trigonal In2GaPAs2(11-20) surface in #156, 4.2 Å film by HSE06 => EA 3.4 eV
orthorhombic Cd2HgF6(100) surface in #71, 7.7 Å film by PBE+D3 => EA 4.6 eV
brookite (TiO2), (010) surface, 13.8 Å film by rSCAN => EA 5.5 eV; vs experimental value: TiO2 (rutile, P42/mnm): electron affinity = 4 eV (single crystal, derived from Au barrier height, assuming effective mass 9 m0, Au Schottky barrier)
WS2 in P63/mmc, sheet, 2 layers by vdW-DF => EA 4.3 eV; vs experimental value: WS2 (R3m): electron affinity = 3.62 eV (film, 1 layer, inverse photoemission with UPS)
trigonal In2AlP2As(11-20) surface in #156, 6.2 Å film by LDA => EA 4.7 eV
orthorhombic InGaAlAs3(010) surface in #44, 6.2 Å film by HSE06@PBE => EA 4.5 eV
rhombohedral GeSb2Se2Te2(10-11) surface in #166, 10.6 Å film by PBEsol => EA 4.5 eV
trigonal ordered GaSe0.5S0.5 in #164, freestanding sheet, 3 layers by r2SCAN+D3(BJ) (remark: doubtful) => EA 4.0 eV
trigonal ordered Ga0.5In0.5As0.5Sb0.5(11-20) surface in #156, 4.4 Å film by PBE => EA 3.6 eV
monoclinic In4GaAlN6(010) surface in #8, 5.1 Å film by r2SCAN => EA 4.4 eV
In2Al3PAs4 in Imm2, (010) surface, 6.2 Å film by PBE => EA 4.9 eV
β-Ga2O3(100) surface, 17.9 Å film by PBE => EA 4.7 eV; vs experimental value: electron affinity = 4 eV (single crystal, (100) face, photoemission spectroscopy)
trigonal Al2BAs3(11-20) surface in #156, 7.6 Å film by PBE => EA 4.4 eV
MoS2, neutral molybdenum vacancy in a sheet, under -2.4% of biaxial strain in its plane, 36-atom cell by HSE06 => EA 5.4 eV
monoclinic InSe in C2/m, sheet, 3 layers by LDA => EA 4.5 eV; vs experimental value: InSe (layered, R3m): electron affinity = 4.45 eV (few layers)
trigonal LiInTe2(11-20) surface in #156, 9.0 Å film by LAK => EA 4.1 eV
monoclinic ordered WS1.75Te0.25 in #8, freestanding sheet, 1 layer by HSE06@PBE (remark: doubtful) => EA 3.6 eV
beta-NaBH4(001) surface in #137, 5.8 Å film by PBEsol => EA 1.0 eV
tetragonal SrMoO4(001) surface, 9.1 Å film by PBEsol => EA 3.5 eV
cubic GaP(110) surface, 17.3 Å film by PBEsol+D3(BJ) => EA 4.4 eV; vs experimental value: electron affinity = 3.45 eV (single crystal, (110) face, cleaved surface, approximate preliminary value, photoemission)
orthorhombic ordered Cd0.5Hg0.5Te(110) surface in #26, 11.9 Å film by HSE06 => EA 4.1 eV
Ge3Si in R3m, (11-20) surface, 8.0 Å film, hydrogen-capped by PBE => EA 3.4 eV
rhombohedral In5NP2As2(11-20) surface in #160, 6.2 Å film by PBE => EA 4.4 eV
monoclinic YSc2Al2N5(100) surface in #12, 13.8 Å film by PBE => EA 4.7 eV
HgTe in F-43m, (110) surface, 14.0 Å film by PBE => EA 4.5 eV; vs experimental value: HgTe (F-43m): electron affinity = 5.5 eV
trigonal In3NPAs(11-20) surface in #156, 7.9 Å film by LDA => EA 4.7 eV
orthorhombic CdAs(010) surface in #61, 7.8 Å film by PBE+D3 => EA 3.8 eV
zinc-blende HgSe(110) surface, 6.6 Å film by r2SCAN+D3(BJ) => EA 4.5 eV
InSb, film with its surfaces parallel to the (110) planes, about 11 Å thick, with Bi for the outermost Sb by PBE => EA 3.6 eV
orthorhombic ordered In0.2Ga0.4Al0.4P(100) surface in #44, 3.9 Å film by SCAN => EA 3.7 eV
orthorhombic In2AlAs3(100) surface in #44, 4.2 Å film by PBEsol => EA 3.7 eV
monoclinic BaSe2(010) surface in #15, 12.0 Å film by PBE => EA 3.1 eV